When SnCdSeTe (R3m) (lattice fixed to that of SnGeSeTe) is calculated with LDA, the DOS near E_F (about ±0.2 eV) is 0.234 states/eV per atom and the average Fermi velocity is 6.181 10⁵ m/s.
We ran r²SCAN on C15 yttrium dialuminide and found that its DOS near E_F (about ±0.2 eV) is 0.529 states/eV per atom, its polycrystalline shear modulus in the Voigt-Reuss-Hill approximation is 66.56 GPa, its VRH-averaged elastic modulus E is 158.6 GPa, its C11 is 190.1 GPa, its C12 is 33.58 GPa and its C44 is 59.74 GPa. In experiments on it, the C11 is 171 GPa.
When rock-salt indium monoantimonide (Fm-3m) is calculated with GGA-PBE, the DOS near E_F (about ±0.2 eV) is 0.623 states/eV per atom and the average Fermi velocity is 9.827 10⁵ m/s.
We ran AM05 on Ni3CoAl6 (P3m1) and found that its DOS near E_F (about ±0.2 eV) is 0.380 states/eV per atom.
When TaNbCN (P4/mmm) is calculated with GGA-PBE, the DOS near E_F (about ±0.2 eV) is 0.406 states/eV per atom and the average Fermi velocity is 8.540 10⁵ m/s.
When hcp cobalt metal (P63/mmc) (+1.2% isotropic strain within the (0001) plane) is calculated with r²SCAN, the DOS near E_F (about ±0.2 eV) is 0.782 states/eV per atom, the spin polarisation in the vicinity of the Fermi level is -68.42 %, the highest spin moment of any atom is 1.787 μB, the ΔE vs. the undeformed cell is 4.449 meV atom⁻¹ and the avg. in-plane stress (+ = tension) is 5.412 GPa. As measured, unstrained Co (P63/mmc) has an ordered moment of 1.71 μB (powder, for Co).
When PtZnGa2 (P-3m1) is calculated with r²SCAN, the DOS near E_F (about ±0.2 eV) is 0.413 states/eV per atom and the average Fermi velocity is 9.081 10⁵ m/s.
When RuRh (R-3m) is calculated with LDA, the DOS near E_F (about ±0.2 eV) is 0.960 states/eV per atom and the average Fermi velocity is 6.451 10⁵ m/s.
We ran revPBE on C49 zirconium disilicide (+1% isotropic strain within the (001) plane) and found that its DOS near E_F (about ±0.2 eV) is 0.237 states/eV per atom.
We ran WC on Ce3In (Pm-3m) and found that its DOS near E_F (about ±0.2 eV) is 3.259 states/eV per atom, its average Fermi velocity is 1.251 10⁵ m/s, its spin polarisation in the vicinity of the Fermi level is 32.24 % and its highest spin moment of any atom is 0.547 μB.
We ran rev-vdW-DF2 on alpha-manganese monosulfide (Fm-3m) (+2.4% isotropic strain within the (001) plane) (remark: not the ground state) and found that its DOS near E_F (about ±0.2 eV) is 0.584 states/eV per atom, its average Fermi velocity is 5.258 10⁵ m/s, its spin polarisation in the vicinity of the Fermi level is -12.84 %, its highest spin moment of any atom is 4.003 μB, its ΔE vs. the undeformed cell is 8.867 meV atom⁻¹ and its avg. in-plane stress (+ = tension) is 3.452 GPa. When unstrained MnS (α, Fm-3m) is measured, the ordered moment is 5 μB (for Mn, 4.2 K).
When an ultrathin sheet of AlGaCdS4 (lattice fixed to that of AlGaMgS4) is calculated with optB88-vdW, the DOS near E_F (about ±0.2 eV) is 0.275 states/eV per atom.
We ran GGA-PBEsol on hcp elemental ruthenium (P63/mmc) (under an applied pressure of 10 GPa) and found that its DOS near E_F (about ±0.2 eV) is 0.763 states/eV per atom, its average Fermi velocity is 6.812 10⁵ m/s and its melting temperature T_m is 3024 K. Measurements on Ru (cph, P63/mmc) at ambient pressure find a melting point of 2310 °C, or 2583 K.
When Ti3MoSi3Ge (Pmm2) (+2.4% isotropic strain within the (001) plane) is calculated with LDA, the DOS near E_F (about ±0.2 eV) is 0.625 states/eV per atom.
When NaRu3Si2 (P6/mmm) is calculated with r²SCAN, the DOS near E_F (about ±0.2 eV) is 0.697 states/eV per atom, the spin polarisation in the vicinity of the Fermi level is -32.32 % and the highest spin moment of any atom is 0.815 μB.
When fluorite-type Al2Cu (Fm-3m) (at 5 GPa) is calculated with GGA-PBE, the DOS near E_F (about ±0.2 eV) is 0.279 states/eV per atom and the average Fermi velocity is 11.51 10⁵ m/s.
When TaWC2 (R-3m) (uniaxial ε_[1-100] = +2.4%, ε_⊥ = 0) is calculated with GGA-PBE (remark: doubtful: the k-mesh, or the interpolation on it, may be too coarse), the DOS near E_F (about ±0.2 eV) is 0.398 states/eV per atom.
When Ge5Si2C (P3m1) (uniaxially strained by -3% along [11-20]) is calculated with GGA-PBEsol (remark: doubtful), the DOS near E_F (about ±0.2 eV) is 0.095 states/eV per atom.
When BaPd2PAs (P4/mmm) (+2% biaxial strain in the (001) plane) is calculated with LDA (remark: doubtful), the DOS near E_F (about ±0.2 eV) is 0.366 states/eV per atom.
We ran PW91 on ZrSnS3Se (P3m1) (remark: doubtful) and found that its DOS near E_F (about ±0.2 eV) is 0.168 states/eV per atom.
We ran optB88-vdW on BaMo2As2 (I4/mmm) and found that its DOS near E_F (about ±0.2 eV) is 0.660 states/eV per atom.
We ran GGA-PBEsol on erbium monoarsenide (Fm-3m) and found that its DOS near E_F (about ±0.2 eV) is 8.127 states/eV per atom, its average Fermi velocity is 0.401 10⁵ m/s, its spin polarisation in the vicinity of the Fermi level is -95.61 % and its highest spin moment of any atom is 2.618 μB.
When PbSnSbH (Amm2) (lattice fixed to that of PbSnSbF) is calculated with LDA, the DOS near E_F (about ±0.2 eV) is 0.410 states/eV per atom and the average Fermi velocity is 7.529 10⁵ m/s.
We ran r²SCAN on Ag2CdPb (F-43m) and found that its DOS near E_F (about ±0.2 eV) is 0.336 states/eV per atom and its average Fermi velocity is 10.92 10⁵ m/s.